SrTe2(100) surface in I4/mcm, 13.8 Å thin film
functional: WC
ionization energy: 4.60 eV

AgCu2Sn4, (10-11) film, about 7 Å thick (on the ordered crystal's own axes), with Bi for the outermost Sn
functional: optB86b-vdW
work function: 4.32 eV

alpha-PbO2-type GeO2 in Pbcn
functional: HISS
volume: 8.9 Å³ per atom
measured: GeO2 (P42/mnm): volume 9.20 Å³/atom (diffraction)

A15 PtCr3 in Pm-3n, manganese replacing platinum, sublattice concentration 1/8
functional: DFT-r2SCAN
density of states within about 0.4 eV of the Fermi level: 1.251 states/eV per atom

Al4AgYGe2(10-10) surface in R-3m, 3.6 Å thin film
functional: DFT-PBEsol
surface energy: 1.24 J/m²

Al2Cu12MgLi in Imm2
functional: DFT-r2SCAN
density: 7.236 g/cm³
mean distance to the nearest neighbour: 2.542 Å
lattice constant a: 5.152 Å
lattice constant b: 8.447 Å
lattice constant c: 8.940 Å
mean distance from Mg to its 12 nearest neighbours: 2.612 Å

WSeS in P-6m2, antimony replacing sulfur, sublattice concentration 1/8
functional: optB88-vdW
calculated widest gap near the Fermi level: 0.866 eV
calculated gap between filled and empty levels: 0.000 eV
measured: WSeS (P3m1): optical gap 1.89 eV (film, 1 layer, 4 K, reflectance contrast and photoluminescence)

ordered AlAs0.6Sb0.4 in Cm, tellurium replacing antimony (site 1 of 2), sublattice concentration 1/6
functional: PET-MAD-S 1.6 (machine-learned potential)
substitution energy: -0.52 eV

Ga6N5As in Cm, neutral N vacancy (site 4 of 5), 24-atom cell
functional: DFT-r2SCAN
density of states within about 0.4 eV of the Fermi level: 0.160 states/eV per atom

TiWHf2C4(11-20) surface in R3m, 4.7 Å thin film
functional: DFT-HSE06
calculated band gap: 0.00 eV

Al4RhSrSi2 in P4/mmm, thallium replacing aluminum, sublattice concentration 1/16
functional: DFT-r2SCAN
lattice constant a: 4.230 Å
lattice constant c: 8.360 Å
mean distance from the doped site to its 9 nearest neighbours: 2.877 Å
change in volume per atom: 1.811 %

TiRh5Zn2 in I4/mmm
functional: MACE-MPA-0 (machine-learned potential)
volume: 14.2 Å³ per atom

Nb4Ta2CN5 in Pmm2, antimony replacing tantalum (next to 6 N), sublattice concentration 1/8
functional: PET-OMAD-S (machine-learned potential)
substitution energy: 5.38 eV

Ca2Sr5(001) surface in C2/m, 9.1 Å thin film
functional: DFT-PBEsol
density of states within about 0.2 eV of the Fermi level: 1.312 states/eV per atom

BiSc2O2 in I4/mmm
functional: DFT-r2SCAN
lattice constant a: 3.658 Å
lattice constant c: 12.79 Å

AgLaSrS2Te in Cmcm, neutral vacancy on the tellurium sublattice, 36-atom supercell, elemental reference states
functional: r2SCAN+rVV10
formation energy: 2.50 eV